formula & space group & case & theory & remark & mean atomic volume [Å3/atom] & experiment \\
\hline
wurtzite-derived beta-CuGaO$_{2}$ & - & - & PBE+D3(BJ) & - & 12 & volume = 11.90 Å³/atom (293 K, diffraction) \\
VGe$_{2}$Sb & R3m & - & DFT-PBEsol & - & 19 & - \\
Li$_{2}$Sr$_{2}$Mg$_{2}$O$_{5}$ & P$\bar{3}$m1 & - & SCAN & - & 12 & - \\
Al$_{4}$NPAs$_{2}$ & R3m & at a pressure of 6 GPa & DFT-r2SCAN & - & 18 & - \\
SnSiGe2 & Pmm2 & -1% biaxial strain in the (010) plane & GFN1-xTB (tight binding) & - & 25 & - \\
L12 FePt$_{3}$ & - & - & DFT-r2SCAN & not the ground state & 15 & volume = 14.42 Å³/atom (diffraction) \\
Hf3Co2PtPb3 & P-6 & - & DFT-PBE & - & 19 & - \\
HfSiO$_{4}$ & P312 & - & SevenNet-0+D3(BJ) (machine-learned potential) & - & 23 & HfSiO4 (I41/amd): volume = 10.73 Å³/atom (diffraction) \\
TiIn$_{3}$O$_{6}$ & R3 & uniaxial [11$\bar{2}$0] strain of +2.4% & SevenNet-l3i5 (machine-learned potential) & - & 13 & - \\
CrAl$_{3}$O$_{6}$ & R3 & at a pressure of 6 GPa & DFT-PBE & - & 9 & - \\
Be & P6$_{3}$/mmc & - & DFT-PBE & - & 8 & volume = 8.11 Å³/atom (diffraction) \\
PbSnPBi & R3m & at a pressure of 1 GPa & DFT-PBE & - & 34 & - \\
As$_{2}$OSe$_{2}$ & P4/nmm & - & MACE-MPA-0+D3(BJ) (machine-learned potential) & - & 19 & - \\
TiNi austenite & - & - & DFT-PBE & - & 14 & TiNi (P21/m): volume = 13.70 Å³/atom (diffraction) \\
beta-Ti$_{3}$Au & Pm$\bar{3}$n & (001)-plane biaxial strain: +1% & PET-MAD-S 1.6 (machine-learned potential) & - & 17 & unstrained Ti3Au (Pm-3n): volume = 16.54 Å³/atom (diffraction) \\
CoVSe4 & Cmmm & - & PW91 & - & 20 & - \\
ZrVN$_{2}$ & P$\bar{6}$m2 & - & PET-OMAD-S (machine-learned potential) & - & 12 & - \\
HgZnS$_{2}$ & P6$_{3}$mc & - & DFT-PBEsol & - & 22 & - \\
Pb$_{2}$ZrTiO$_{6}$ & P4mm & (001)-plane biaxial strain: -1.5% & PET-OMat-S (machine-learned potential) & - & 14 & - \\
CoPdSi$_{4}$ & R$\bar{3}$m & - & PET-OMat-S (machine-learned potential) & doubtful: it relaxed to a cell whose proportions differ from the given one's by over 8% & 14 & - \\
theta-Al$_{2}$O$_{3}$ & - & - & rigid-ion Morse (force field) & - & 9 & volume = 9.37 Å³/atom (diffraction) \\
MgZn2O3 & Cm & - & rigid-ion Morse (force field) & - & 12 & - \\
Y2Sc3AlN6 & Cm & - & DFT-PBE & - & 12 & - \\
Pb$_{2}$ZrSnO$_{6}$ & Amm2 & - & SevenNet-l3i5 (machine-learned potential) & - & 15 & - \\